Simulation summary

MgZn₂O₃ (P3m1, #156)
functional: PET-OMAD-S (machine-learned potential)
atomic volume: 11.8 Å³ per atom

LuScOs₄ (P6₃mc, #186)
functional: DFT (PBEsol)
atomic volume: 16.7 Å³ per atom

GaAl₂As₂P (Cm, #8)
functional: MACE-MPA-0+D3(BJ) (machine-learned potential)
atomic volume: 21.9 Å³ per atom

Al₃BP₄ (P4̄3m, #215)
functional: SevenNet-l3i5 (machine-learned potential)
atomic volume: 17.7 Å³ per atom

NbSb₂O₃ (P4/mmm, #123)
functional: r²SCAN+rVV10
atomic volume: 15.1 Å³ per atom

MgZn₂Al₂Si₃N₈ (Pm, #6)
functional: SevenNet-l3i5 (machine-learned potential)
atomic volume: 10.7 Å³ per atom

Ta₂NbC₃ (P3̄m1, #164)
functional: PET-OMAD-S (machine-learned potential)
atomic volume: 11.0 Å³ per atom

rhombohedral CsGeBr3 (R3m)
functional: DFT (PBE)
atomic volume: 37.9 Å³ per atom

CsRb3Br2I2 (I4mm)
functional: PET-OMat-S (machine-learned potential)
atomic volume: 42.7 Å³ per atom

Sc2AsPO8 (I-4m2)
functional: DFT (PBE)
atomic volume: 11.4 Å³ per atom

S (P3121)
functional: PBE+D4
atomic volume: 23.0 Å³ per atom
observed: S (Fddd): volume = 25.52 Å³/atom (diffraction)

diamond cubic Si (Fd3̄m, #227)
functional: DFT (PBE)
atomic volume: 20.4 Å³ per atom
observed: volume = 20.02 Å³/atom (298 K, diffraction)

ScTaFe (Fmmm, #69)
functional: MACE-MPA-0 (machine-learned potential)
atomic volume: 16.6 Å³ per atom

TaW₆ (Fmmm, #69)
functional: SevenNet-0 (machine-learned potential)
atomic volume: 16.5 Å³ per atom

PtCu2 (P21/m)
functional: PET-OMAD-S (machine-learned potential)
atomic volume: 12.7 Å³ per atom

CoRh (P4/mmm)
functional: DFT (PBE)
atomic volume: 12.6 Å³ per atom

orthorhombic tridymite (SiO2) (C2221)
functional: non-SCC DFTB (tight binding)
atomic volume: 13.9 Å³ per atom
observed: volume = 15.08 Å³/atom (diffraction)

RuPt (P6̄m2, #187)
functional: DFT (r2SCAN)
atomic volume: 14.5 Å³ per atom

ordered Al₀.₇₅In₀.₂₅N (P4̄3m, #215)
functional: SevenNet-l3i5 (machine-learned potential)
atomic volume: 11.8 Å³ per atom

GaP (C2/m, #12)
functional: MACE-MPA-0 (machine-learned potential)
atomic volume: 20.6 Å³ per atom
observed: GaP (F-43m): volume = 20.24 Å³/atom (diffraction)

SrMgF₄ (P4/mmm, #123)
functional: DFT (PBE)
atomic volume: 13.5 Å³ per atom
observed: SrMgF4 (P21): volume = 13.20 Å³/atom (150 K, diffraction)

YS (Immm, #71)
functional: PET-OMAD-S (machine-learned potential)
atomic volume: 20.3 Å³ per atom
observed: YS (Fm-3m): volume = 20.65 Å³/atom (diffraction)

ordered In₀.₇₅Ga₀.₂₅Se (I422, #97)
functional: DFT (PBEsol)
atomic volume: 25.3 Å³ per atom

Ga₃AlAsN₃ (Pm, #6)
functional: PET-OMAD-S (machine-learned potential)
atomic volume: 13.5 Å³ per atom

Cd₈SeS₃Te₄ (P3m1, #156)
functional: PET-MAD-S 1.6 (machine-learned potential)
atomic volume: 30.5 Å³ per atom

HfCoNiSi₂ (I4̄m2, #119)
functional: SevenNet-l3i5 (machine-learned potential)
atomic volume: 13.5 Å³ per atom

PbCdTe₂ (R3̄m, #166)
functional: PET-OMAD-S (machine-learned potential)
atomic volume: 29.9 Å³ per atom

ordered GaSb₀.₂₅As₀.₇₅ (P4̄3m, #215)
functional: WC
atomic volume: 24.4 Å³ per atom

MgCd₂In₂SiO₈ (Cm, #8)
functional: SevenNet-0 (machine-learned potential)
atomic volume: 13.2 Å³ per atom

MgH2MoO5 (P-1)
functional: PET-OMAD-S (machine-learned potential)
atomic volume: 11.8 Å³ per atom
observed: volume = 11.79 Å³/atom (diffraction)

ZrTi₂N₃ (Immm, #71)
functional: DFT (PBEsol)
atomic volume: 10.2 Å³ per atom

CaZrBi₂ (R3̄m, #166)
functional: DFT (PBE)
atomic volume: 30.2 Å³ per atom